Cd<sub>4</sub>As<sub>5</sub>P<sub>3</sub> (P1) by GGA-PBEsol -> formation energy 0.0 eV per atom
PtNbS<sub>2</sub>Se<sub>2</sub> (Pm), isolated sheet, 1 layer by HSE06+D3(BJ) (remark: doubtful: it includes the strain energy of another functional's geometry) -> formation energy -0.5 eV per atom
TaRhCuNi3 (R3m) by r2SCAN+rVV10 -> formation energy -0.2 eV per atom
CuFeO (P4/nmm), isolated sheet, 1 layer by LDA (remark: not the ground state; doubtful) -> formation energy -0.6 eV per atom
YLaGeSe (R3m) by LDA (remark: doubtful: it includes the strain energy of another functional's geometry) -> formation energy -1.4 eV per atom
Sn<sub>8</sub>AgAu<sub>6</sub> (R-3) by HSE06 (remark: doubtful: it includes the strain energy of another functional's geometry) -> formation energy 0.0 eV per atom
A15 Nb<sub>3</sub>Ge by TM -> formation energy -0.4 eV per atom
Zn<sub>2</sub>CaCs<sub>2</sub>SeS<sub>3</sub> (Cm) by GGA-PBEsol -> formation energy -1.3 eV per atom
CoCs<sub>3</sub>H<sub>6</sub> (Fm-3m) by r²SCAN -> formation energy -0.3 eV per atom
BaSbAs (P3m1) by LDA (remark: doubtful: it includes the strain energy of another functional's geometry) -> formation energy -0.7 eV per atom
Ir<sub>2</sub>Mo (I4<sub>1</sub>/amd) by GGA-PBEsol -> formation energy -0.3 eV per atom
CuAsF5 (C2/c) by r2SCAN+D3(BJ) (remark: not the ground state) -> formation energy -2.0 eV per atom
Ga<sub>2</sub>NiCoIr<sub>2</sub>FeHf (I2<sub>1</sub>2<sub>1</sub>2<sub>1</sub>) by GGA-PBEsol -> formation energy -0.5 eV per atom
Ni<sub>2</sub>Nb<sub>3</sub> (I4/mmm) by AM05 (remark: doubtful: it includes the strain energy of another functional's geometry) -> formation energy -0.1 eV per atom
NiK<sub>2</sub>F<sub>6</sub> (Fm-3m) by LDA -> formation energy -2.5 eV per atom; vs observed: formation enthalpy = -1963 kJ/mol (at 298 K, by solution calorimetry)
PbMgBr<sub>4</sub> (P2/m) by rVV10 -> formation energy -1.5 eV per atom
Ba<sub>2</sub>SiSe<sub>5</sub> (Cm) by AM05 (remark: doubtful: it includes the strain energy of another functional's geometry) -> formation energy -1.2 eV per atom
CaScSe2 (P4/mmm) by HSE06 (remark: doubtful: it includes the strain energy of another functional's geometry) -> formation energy -1.9 eV per atom
PtSi4P4 (P1) by r²SCAN -> formation energy -0.3 eV per atom
Mo<sub>2</sub>TiS<sub>6</sub> (Cm), isolated sheet, 1 layer by LDA (remark: doubtful: it includes the strain energy of another functional's geometry) -> formation energy -1.1 eV per atom
Pb<sub>2</sub>CGe (R3m) by r²SCAN -> formation energy 1.0 eV per atom
TaCr<sub>2</sub>MnO<sub>8</sub> (Cmmm) by HSE06 (remark: not the ground state; doubtful: it includes the strain energy of another functional's geometry) -> formation energy -2.2 eV per atom
PtCaP (P6<sub>3</sub>/mmc) by r2SCAN+SOC (remark: doubtful: it includes the strain energy of another functional's geometry) -> formation energy -1.2 eV per atom
TiMo8 (C2/m) by N12 (remark: doubtful: it includes the strain energy of another functional's geometry) -> formation energy -0.1 eV per atom
Al<sub>4</sub>Mo<sub>3</sub>Ti<sub>5</sub>N<sub>4</sub> (P3m1) by PET-OMat-S (machine-learned potential) -> formation energy -0.9 eV per atom
Ge<sub>2</sub>TiSiO<sub>8</sub> (Pmmm) by GGA-PBEsol -> formation energy -2.3 eV per atom
PuNa2Cl6 (C2/m) by GGA-PBEsol -> formation energy -1.8 eV per atom
Zn<sub>5</sub>Sc<sub>2</sub>Lu<sub>4</sub>Si (Cm) by r²SCAN -> formation energy -0.4 eV per atom
Y2TaBiO8 (I-4m2) by HSE06 -> formation energy -2.6 eV per atom
monoclinic Cu<sub>2</sub>GeS<sub>3</sub> by GGA-PBEsol -> formation energy -0.4 eV per atom; vs observed: formation enthalpy = -214 kJ/mol (by electromotive force measurements)
RhZnYGe<sub>2</sub> (I-4m2) by HSE06 (remark: doubtful: it includes the strain energy of another functional's geometry) -> formation energy -0.8 eV per atom
SnRu<sub>4</sub>La<sub>4</sub>GeSi<sub>2</sub> (I4mm) by r2SCAN+SOC -> formation energy -0.7 eV per atom